First-principles data

According to r²SCAN+rVV10, AgRhP₂Se₆ [C2/c, No. 15] has a volume of 23.7 Å³ per atom. At the PBE level, V₅Pd [C2/m, No. 12] shows a volume of 13.7 Å³ per atom. According to r2SCAN, Cs₃Au₃Sb₂ [Cmme, No. 67] has a volume of 40.3 Å³ per atom. At the r2SCAN level, In4PbBi5 [R3m] (no spin) shows a volume of 38.7 Å³ per atom. At the r²SCAN+rVV10 level, Ta₃Ni₅Ga₆ [P3m1, No. 156] (non-spin-polarized) shows a volume of 14.7 Å³ per atom. According to r²SCAN+rVV10, KAc2CuSe4 [Cmcm] has a volume of 30.6 Å³ per atom. According to r²SCAN+U+rVV10, LiMnPO4·6H2O [R3c] has a volume of 8.2 Å³ per atom. According to r²SCAN+U, CoAlO₃ [P2₁/c, No. 14] has a volume of 8.5 Å³ per atom. When Pb3O2(SeO3) (Cmc21) is measured, the volume is 18.11 Å³/atom (diffraction). At the r²SCAN+rVV10 level, plumboselite (Pb₃O₂(SeO₃)) shows a volume of 17.9 Å³ per atom. Measurements on Au3Zn (Cmce) find a volume of 16.26 Å³/atom (diffraction). At the r2SCAN level, Au3Zn [I4/mmm] shows a volume of 16.6 Å³ per atom. Experiment gives NaSbS2 (P-1) a volume of 23.95 Å³/atom (diffraction). According to PBE, NaSbS2 [P21/c] has a volume of 25.9 Å³ per atom. At the r²SCAN+rVV10 level, Mg2ZrBr6 [P21/m] shows a volume of 26.3 Å³ per atom. At the r2SCAN level, BaAg2O2 [I41/amd] shows a volume of 18.5 Å³ per atom. According to r²SCAN+U+rVV10, Mn₄AsCl₅ [P-1, No. 2] has a volume of 23.3 Å³ per atom. At the r²SCAN+rVV10 level, WRuSn [F-43m, No. 216] shows a volume of 18.6 Å³ per atom. According to r²SCANh, BeAl₂SeS₃ [Pmn2₁, No. 31] has a volume of 19.6 Å³ per atom. At the r2SCAN level, Na2CaHfF8 [I-4] shows a volume of 12.9 Å³ per atom. In the lab, ZnPdF6 (R-3) shows a volume of 12.10 Å³/atom (diffraction). At the HSE06 level, ZnPdF₆ [R-3, No. 148] shows a volume of 12.8 Å³ per atom. Measurements on ThOTe (P4/nmm) find a volume of 21.27 Å³/atom (100 K, diffraction). According to r2SCAN, ThOTe [P4/nmm, No. 129] has a volume of 24.4 Å³ per atom. According to r2SCAN, CeCo₄Ga [P-6m2, No. 187] has a volume of 14.5 Å³ per atom. At the r²SCAN+rVV10 level, CsOsO₃F₃ [R-3m, No. 166] shows a volume of 18.3 Å³ per atom. According to r2SCAN, Ba₅Ti₃O₁₁ [Imm2, No. 44] has a volume of 14.6 Å³ per atom. At the PBE level, SrCaCu [P63mc] shows a volume of 35.5 Å³ per atom. Experiment gives GeI2 (P-6m2) a volume of 32.94 Å³/atom (diffraction). At the r²SCAN+D4 level, CdI2-type GeI₂ shows a volume of 36.2 Å³ per atom. According to r2SCAN, Cs₂SnI₃Cl₃ [R3m, No. 160] has a volume of 40.7 Å³ per atom. Measurements on BiF3 (Fm-3m) find a volume of 12.10 Å³/atom (295 K, diffraction). According to r2SCAN, β-BiF₃ has a volume of 13.9 Å³ per atom. According to r2SCAN, Mg₃Ti₄Mo₂N₉ [I4₁/a, No. 88] has a volume of 9.7 Å³ per atom. According to r2SCAN, Lu(NO₂)₂Cl [Pmc2₁, No. 26] (non-spin-polarized) has a volume of 17.6 Å³ per atom. At the r2SCAN level, Li₂CuAuO₄ [P-1, No. 2] shows a volume of 10.7 Å³ per atom. According to HSE06, Lu₂CuRuO₆ [P2₁/c, No. 14] has a volume of 11.2 Å³ per atom. At the r²SCAN+D4 level, ZrNbI₅ [P1, No. 1] shows a volume of 34.6 Å³ per atom. At the r2SCAN level, Na2Ga2As2O [R3m] shows a volume of 19.6 Å³ per atom.